Calculated properties

## RhAlGe (space group F-43m, cubic)
r2SCAN results
density ρ: 6.81 g/cc
energy above the lowest-energy combination of other phases: 243 meV atom⁻¹
atomization energy per atom: 4.84 eV per atom
DOS(E_F): 0.47 per eV per atom

## Lu2Mg3Pb3 (space group P6_3/mcm, hexagonal)
r2SCAN results
formation energy from the elements: -0.32 eV per atom

## Ti4Cu15O (space group P-3, trigonal)
r2SCAN results
density ρ: 7.90 g/cc
energy above the lowest-energy combination of other phases: 104 meV atom⁻¹
atomization energy per atom: 4.24 eV per atom
DOS(E_F): 0.49 per eV per atom

## NiPtSi4 (space group P4/mmm, tetragonal)
r2SCAN results
bulk modulus B_0: 162 GPa

## Ag2CdSiTeS3 (space group Cm), interstitial H
the study of a defect in DD-RSH-CAM (with r²SCAN's lattice and size correction) results
DD-RSH-CAM acceptor transition level of the defect relative to the valence band maximum: 1.26 eV
DD-RSH-CAM depth of the defect's deepest level from the nearer band edge: 0.65 eV
interstitial H donor level below the CBM (DD-RSH-CAM): 0.65 eV
DD-RSH-CAM defect formation energy of the +1 hydrogen interstitial at the valence band edge (relative to gaseous H2): 0.43 eV

## Nd3Ni7B2 (space group P6_3/mmc, hexagonal), (0001) surface plane
r2SCAN results
r2SCAN molecular adsorption energy of CH4: -0.19 eV

## LuGeO3 (space group P4_12_12, tetragonal)
derived from HSE06, and from the study of self-trapping (r²SCAN, with the carrier's self-interaction removed), with any spin-orbit correction results
calculated E_g (incl. any SOC shift) − small electron polaron level depth: 2.75 eV

## SrPdO3 (space group Cmcm)
r2SCAN results
formation energy from the elements: -1.61 eV per atom

## SrBiAlTiO6 (space group R3, rhombohedral)
r2SCAN results
calculated lowest direct bandgap: 3.07 eV

## NaAlSiTeSe2S (space group P1, triclinic)
r²SCAN+rVV10 results
formation energy from the elements: -0.86 eV per atom

## ScAg3Hg2 (space group P4/mmm, tetragonal), (102) surface plane
r2SCAN results
surface energy: 0.91 J/m2

## MgZn3TeS3 (space group P3m1), gap: HSE06, wavelength: 589, thickness: 500
an independent-particle absorption spectrum (r²SCAN+rVV10, shifted to HSE06's gap) results
calculated blueshift of the optical absorption onset from the electronic band gap: 1.60 eV
index of refraction at 589 nm: 2.47
birefringence value (Δn) at λ = 589 nm: 0.029

## Ca3CrN3 (space group P6_3/m, hexagonal)
r2SCAN results
remark: the magnetic order is undecided
total magnetic moment per atom: 0.00 μ_B/atom

## La4SiTe3 (space group Cmmm), (201) surface
r2SCAN results
remark: on (201), N next to La, H to La and Si
r2SCAN activation energy for NH3 dissociation from the gas phase: 0.08 eV
r2SCAN E_act for NH3_ads dissociation: 0.93 eV
r²SCAN transition state energy for dissociative chemisorption of NH3: 0.08 eV
E_ads(dissociated NH3, adjacent fragments, r2SCAN): -0.69 eV

## KCuZrSe3 (space group Cmcm)
the study of doping limits (r²SCAN, against HSE06's band edges) results
Fermi-level limit for hole doping, measured upward from the top of the valence band: -0.65 eV
E_C − E_F at the n-type doping limit: -0.10 eV

## Cu2Te3I2 (space group R-3m, rhombohedral)
a learned potential, on a structure that the potential relaxed and DFT didn't results
equilibrium volume V_0 from ML force field relaxation only (no DFT relaxation): 30.30 Å³ per atom
E_f (MLIP energy and geometry, not DFT-relaxed): -0.112 eV per atom
ΔE_MLIP vs. competing phases (MLIP-relaxed, not DFT-relaxed): 85 meV atom⁻¹

## In4Ga2O9 (space group Cmcm, orthorhombic)
HSE06 results
volume: 12.1 Å³ per atom

## SrSc7In7HfF48 (space group P1, triclinic)
r²SCAN0 results
total magnetic moment per atom: 0.00 μ_B/atom

## AlSn3SbI8Cl4 (space group P-3, trigonal)
r2SCAN results
volume: 40.7 Å³ per atom

## Ca7MgZn8O16 (space group P1, triclinic)
r²SCANh results
density ρ: 4.84 g/cc
energy above the lowest-energy combination of other phases: 72 meV atom⁻¹

## W2Te3 (space group C2/m)
rev-vdW-DF2 results
volume: 25.0 Å³ per atom

## Cs3RbLi3Te3 (space group P4/nmm, tetragonal)
r²SCAN+rVV10 results
shear modulus of elasticity: 7 GPa
Young's modulus of elasticity: 18 GPa

## Hf2GeSiAs2 (space group P-4m2)
r2SCAN results
volume: 18.0 Å³ per atom

## kotoite-type Cd3(BO3)2, carriers: electrons
PBEsol, with the gap widened to HSE06's results
ion-clamped dielectric constant (E_g increased to the HSE06 value): 3.4
static dielectric constant ε_0 with a scissor correction to the HSE06 gap: 10.1

## Cr3B2 (space group P4/mbm, tetragonal), (201) surface plane
r2SCAN results
work function Φ: 4.92 eV

## CuAsSe (space group Pbcn, orthorhombic)
r2SCAN results
volume: 21.4 Å³ per atom
lab value: volume 21.29 Å³/atom (diffraction)

## W3TeSe5 (space group R3m, rhombohedral)
r²SCAN+rVV10 results
bulk modulus B_0: 50 GPa

## MgFeO2 (space group Pmmn)
r²SCAN+U results
formation energy from the elements: -2.23 eV per atom

## Sc6V26C27 (space group Pm-3m)
r2SCAN results
volume: 10.2 Å³ per atom

## GaTe3 (space group P-3m1, trigonal), (01-13) surface plane
r²SCAN+D4 results
remark: perhaps lowered by a distortion
surface energy: 0.19 J/m2

## Ti14Ge3N12 (space group P-6m2, hexagonal), (0001) surface plane
r2SCAN results
surface energy: 1.18 J/m2

## FeNi2Pd3 (space group Cmmm, orthorhombic)
r2SCAN results
formation energy from the elements: -0.07 eV per atom